monoclinic NiWO4 | PBEsol+U (remark: not the ground state) | maximum local spin moment 1.764 μB; vs experimental value: ordered moment 2.25 μB (for Ni, by neutron diffraction, on a single crystal)
InCdTiCl6 (P312) | PBEsol | maximum local spin moment 0.805 μB
AgMnO2 (C2/m), (100) facet, film 10.7 angstroms in thickness | vdW-DF-C09 (remark: not the ground state) | maximum local spin moment 3.640 μB
TiMn2O6 (P-31m), (10-10) facet, film 8.3 angstroms in thickness | PBEsol+U (remark: not the ground state) | maximum local spin moment 2.942 μB
CsPb2F5 (I4/mmm), neutral F vacancy (2-fold site), 32-atom cell | PBEsol (remark: doubtful: the result may have an error that comes from the set-up or the analysis) | maximum local spin moment 0.077 μB
GaSb, Mn incorporated on the Ga sublattice, 1 out of 16 | r2SCAN | maximum local spin moment 4.224 μB
AmCl3 (P63/m), (0001) surface, 8.2 Å film | LDA+U | maximum local spin moment 5.771 μB
CrTi2ZrN4 (I4/mmm) | HSE06 | maximum local spin moment 3.072 μB
V2TiO5 (Cmcm) | HSE12 | maximum local spin moment 1.641 μB
Ti3IrPdIn3 (P-6), Mn substituting for Ti, 1 in 9 | HSE12 | maximum local spin moment 4.453 μB
Rb2P2MnS6 (P21/c), (010) surface, 18.3 Å film | GAM | maximum local spin moment 4.479 μB
MnIrCl6 (C2), free-standing 2D crystal, 1-layer-thick film | HLE17 | maximum local spin moment 4.310 μB
La2NiPtO6 (P21/c), (010) surface, 8.5 Å film | r2SCAN | maximum local spin moment 1.620 μB
GaNbO4 (I-4), Mo incorporated on the Nb sublattice, 1 out of 4 | r2SCAN (remark: doubtful: two programs disagree under PBEsol) | maximum local spin moment 0.723 μB
CuV2F12, sheet | TASK | maximum local spin moment 0.792 μB
CuCoCl3Br (P1) | HSE06 | maximum local spin moment 2.611 μB